- WRe3S4Te4 (R3m): r²SCAN formation energy per atom -0.48 eV/atom
- Cd4Zn2S5Te (P3m1, no. 156), P = 2 GPa: PET-OMAD-S (machine-learned potential) softest optical mode frequency at q = 0 (negative if unstable) 21.04 1/cm
- GeSe, 2D sheet: r²SCAN+rVV10 E_vac − E_VBM 4.34 eV
- γ-Ni: MACE-MPA-0 (machine-learned potential) volume 10.9 Å³/atom; vs experimental value: volume = 10.94 Å³/atom (diffraction)
- ZrTiSiGe (Pm, no. 6), P = 3 GPa: LDA volume 15.8 Å³/atom
- CdSn5O6 (Cm, no. 8): vdW-DF theoretical band-gap energy 0.45 eV
- Al3NiN (Pm-3m, no. 221): GGA-PBEsol volume 11.7 Å³/atom
- BaCaZr2O6 (Pm), on the lattice of BaCaTi2O6: GGA-PBEsol mean nearest-neighbour distance 2.059 Å, average distance from the Zr site to its 6 nearest neighbors 1.979 Å
- Ge3SiO8 (R-3, no. 148), -2.4% equibiaxial strain in (0001): optB88-vdW theoretical lowest direct bandgap 1.974 eV
- HgIn2S4 (P-42m, no. 111): GGA-PBE softest optical mode frequency at q = 0 (negative if unstable) 42.10 1/cm
- arsenopyrite-type CoSb2, -2.4% [100] uniaxial strain: LDA theoretical band-gap energy 0.00 eV; vs experimental value: unstrained CoSb2 (P21/c): band gap = 0.17 eV (thermal gap)
- H2NiO2 (P-3m1), +0.75% biaxial strain in the (0001) plane: rev-vdW-DF2 theoretical band-gap energy 0.92 eV; vs experimental value: H2NiO2 (P-3m1): optical gap = 3.7 eV (approximate, p-type, discharged electrode material, optical absorption)
- Ti3W2Si3 (P6_3/mcm, no. 193): optB88-vdW average DOS within approximately ±0.4 eV of the Fermi level 0.691 states/eV per atom
- CsLaCl4 (R-3m, no. 166), P = 3 GPa: GGA-PBEsol softest optical mode frequency at q = 0 (negative if unstable) 48.05 1/cm
- K5RbS6 (Amm2), -3% biaxial strain in the (100) plane: GGA-PBE cell length a 6.163 Å, b-axis length 14.53 Å, unit-cell parameter c 8.350 Å, crystal density 2.102 g/cm³, mean nearest-neighbour distance 2.660 Å, minimum first-shell distance around K 3.108 Å
- PbZrO3 (P4mm, no. 99), +1% equibiaxial strain in (001): GGA-PBEsol hole eff. mass (directional harmonic avg.) 0.584 m₀, strain-induced change in total energy 1.802 meV/atom, avg. in-plane stress (+ = tension) 2.227 GPa